Calculated properties

Cu₂Au₂Ag intermetallic in C2/c, biaxially strained by +0.75% in the (001) plane by EAM (force field) (remark: without LO-TO splitting) -> highest phonon wavenumber at q = 0 (without LO–TO splitting) 198 cm^-1
HfNbSe2Te2 in P-3m1, on the lattice of HfTiSe2Te2 by r2SCAN+D3(BJ) (remark: without LO-TO splitting) -> highest phonon wavenumber at q = 0 (without LO–TO splitting) 270 cm^-1
silica (SiO₂) in P6₃22, +2.4% strain along [0001], no Poisson relaxation by HSE06 hybrid DFT (remark: without LO-TO splitting) -> highest phonon wavenumber at q = 0 (without LO–TO splitting) 1215 cm^-1; vs experimental value: unstrained SiO2 (rutile (stishovite), P42/mnm): highest zone-centre phonon 967 cm⁻¹ (Raman scattering)
ordered In₀.₂Al₀.₈Sb in I4̄ by DFT (PBEsol) (remark: without LO-TO splitting) -> highest phonon wavenumber at q = 0 (without LO–TO splitting) 309 cm^-1
Ta₂Mn intermetallic in P2₁/m by HISS (remark: without LO-TO splitting) -> highest phonon wavenumber at q = 0 (without LO–TO splitting) 274 cm^-1
CaRaBaTeO₆ in F4̄3m by r2SCAN+D3(BJ) (remark: without LO-TO splitting) -> highest phonon wavenumber at q = 0 (without LO–TO splitting) 738 cm^-1
Ti2W in I4/mmm, +1.5% biaxial strain in the (001) plane by r2SCAN meta-GGA (remark: without LO-TO splitting) -> highest phonon wavenumber at q = 0 (without LO–TO splitting) 282 cm^-1
PbSn5Te6 in C2/m by SG4 (remark: without LO-TO splitting) -> highest phonon wavenumber at q = 0 (without LO–TO splitting) 121 cm^-1
TiAuAl in F-43m by PET-MAD-S 1.6 (machine-learned potential) (remark: without LO-TO splitting) -> highest phonon wavenumber at q = 0 (without LO–TO splitting) 263 cm^-1
Au₂In₃Ag intermetallic in R3m by DFT (PBEsol) (remark: without LO-TO splitting) -> highest phonon wavenumber at q = 0 (without LO–TO splitting) 150 cm^-1
AgCuTl2S4 in I-42m, +3.6% biaxial strain in the (001) plane, other dimensions held by DFT (PBEsol) (remark: without LO-TO splitting) -> highest phonon wavenumber at q = 0 (without LO–TO splitting) 260 cm^-1
Zr7Cr in Cmmm by DFT (PBEsol) (remark: without LO-TO splitting) -> highest phonon wavenumber at q = 0 (without LO–TO splitting) 207 cm^-1